Calculated properties

Within MACE-MPA-0 (machine-learned potential), Ga2GeTe (11-20) (R3m) (8.3 Å slab) is found to have a surface energy of 0.43 J/m².

Within LDA, MoReS3Se (P3m1) (with -3% equibiaxial strain applied parallel to (0001)) is found to have a density of states within about 0.4 eV of the Fermi level of 0.268 states/eV per atom.

Within LDA, a chlorine-for-selenium substitution in palladium diselenide (Pa-3) (doped with 12.5% chlorine) is found to have a density of states within about 0.4 eV of the Fermi level of 0.554 states/eV per atom.

An arsenic-for-selenium substitution (site 2 of 3) in Ti2SSe3 (P3m1) (1/12 substitution) was studied in PBE+D3(BJ), where its substitution energy equals 1.45 eV.

A neutral sulfur vacancy in aluminum sulfide (R-3c) (40-atom host supercell, S-rich regime) was studied in PET-MAD-S 1.6 (machine-learned potential), where its formation energy equals 4.13 eV.

The (001) surface of rock-salt TiC (Fm-3m) (12.9 Å film) was studied in LDA, where its work function equals 4.87 eV. Experiment gives the (001) surface of TiC (Fm-3m) a work function of 3.8 eV ((001) face, experiment quoted from Oshima et al.).

rutile-type ruthenium dioxide (100) (11.2 Å slab) was studied in AM05 (remark: doubtful: it includes the strain energy of another functional's geometry), where its surface energy equals 1.59 J/m².

Within PBEsol, Ga2PAs (11-20) (P3m1) (7.8 Å slab) is found to have an electron affinity of 3.86 eV.

Ga3AlP2As2 (Pm) was studied in PBE, where its mean distance from Ga to its 4 nearest neighbours equals 2.434 Å.

The (100) surface of ScInN2 (C2/m) (20.6 Å film) was studied in MACE-MPA-0 (machine-learned potential), where its surface energy equals 0.82 J/m².

A neutral cobalt vacancy in LiCoAs (lithium cobalt arsenide) (P4/nmm) (24-atom cell, chemical potentials of the pure elements) was studied in SCAN (remark: doubtful: it includes the strain energy of another functional's geometry), where its formation energy equals 0.89 eV.

HfZr3O8 (hafnium zirconium oxide) (I-42m) was studied in PBE, where its calculated widest gap near the Fermi level equals 4.194 eV and its calculated gap between filled and empty levels equals 4.194 eV.

Within HSE06, a free-standing 2D crystal of ScBiSb2Se3Te3 (Pm) (2 layers thick) (remark: doubtful) is found to have an ionization energy of 5.69 eV.

An iron-for-palladium substitution in RuPd2NiGe2 (ruthenium palladium nickel germanide) (P-4m2) (1/8 substitution) was studied in PBEsol, where its density of states within about 0.4 eV of the Fermi level equals 0.669 states/eV per atom, its spin polarisation near the Fermi level equals -15.18 %, its net spin moment of the cell equals 4.069 μB and its largest spin moment on one atom equals 2.785 μB.

Within PBE+D3, an arsenic-for-selenium substitution (site 1 of 3) in InGa3Se3S (P3m1) (1/12 substitution) (remark: doubtful: it includes the strain energy of another functional's geometry) is found to have a substitution energy of 1.37 eV.

Within PBEsol, rutile molybdenum dioxide (001) (P42/mnm) (6.3 Å slab) is found to have a work function of 4.62 eV. In experiments on MoO2 (monoclinic distorted rutile, P21/c), the work function is 5.15 eV (VLEED).

BaPbHf2O6 (barium lead hafnium oxide) (I-42m) was studied in PBE, where its lattice constant a equals 5.873 Å, its lattice constant c equals 8.384 Å, its density equals 9.159 g/cm³, its mean distance to the nearest neighbour equals 2.228 Å and its mean distance from Hf to its 6 nearest neighbours equals 2.097 Å.

the Ni-Ag compound NiAg3 (Pm-3m) was studied in PBE, where its volume equals 16.0 Å³ per atom.

Within PBE, L12 PdAu3 (remark: doubtful) is found to have a density of states within about 0.2 eV of the Fermi level of 0.316 states/eV per atom.

CdI2-type palladium ditelluride (10-10) (7.1 Å slab) was studied in rev-vdW-DF2, where its density of states within about 0.2 eV of the Fermi level equals 0.264 states/eV per atom.

pyrochlore bismuth stannate was studied in SevenNet-0 (machine-learned potential), where its formation energy equals -1.52 eV per atom.

Within optB88-vdW, In2SeS (P63mc) is found to have a hole mass (harmonic mean over directions) of 0.175 m_e.

Within r²SCAN, a neutral nitrogen vacancy in HfNbCN (R3m) (28-atom simulation cell) is found to have a density of states within about 0.4 eV of the Fermi level of 0.340 states/eV per atom.

Within PBEsol, the (111) surface of K2S (Fm-3m) (12.7 Å film) is found to have an electron affinity of 1.10 eV.